Calculated properties

1. Ti₂Nb₃Ru₅ (No. 123): DFT (LDA) DOS near EF (about ±0.2 eV) 0.949 states/eV per atom
2. TiS2 (P63/mmc): DFT (LDA) atomic volume 17.6 Å³/atom [experiment: TiS2 (C2/m): volume 39.12 Å³/atom (diffraction)]
3. Pb₂Cd₃S₄Se (No. 160): DFT (r2SCAN) formation energy -0.64 eV/atom
4. Pd₂S₃ (No. 166): optB88-vdW DOS near EF (about ±0.2 eV) 0.581 states/eV per atom, polycrystalline shear modulus in the Voigt-Reuss-Hill approximation 33.04 GPa, Young's modulus (Voigt–Reuss–Hill average) 86.76 GPa, elastic stiffness constant C11 133.2 GPa, elastic stiffness constant C12 68.64 GPa, elastic stiffness constant C13 54.29 GPa
5. C6H3F3 (C2/c): r2SCAN+D3(BJ) atomic volume 10.7 Å³/atom [experiment: volume 11.65 Å³/atom (233 K, diffraction)]
6. MgTlAlTe₄ (No. 82): PET-OMAD-S (machine-learned potential) elastic stiffness constant C44 17.82 GPa, Poisson's ratio (Voigt–Reuss–Hill average) 0.280, vL (polycrystal) 2.827 km s⁻¹, shear sound speed (polycrystalline) 1.563 km s⁻¹, Debye temperature ΘD from the average sound velocity 161.6 K
7. Pt3TiTeSe7 (Cm), +1.6% biaxial strain in the (001) plane, other dimensions held: rev-vdW-DF2 DOS near EF (about ±0.4 eV) 0.306 states/eV per atom, strain energy 3.236 meV/atom, average in-plane stress (tensile positive) 1.492 GPa
8. rock-salt InP (Fm-3m), -0.5% biaxial strain in the (001) plane: PET-MAD-S 1.6 (machine-learned potential) atomic volume 20.5 Å³/atom [experiment: unstrained InP (F-43m): volume 25.41 Å³/atom (diffraction)]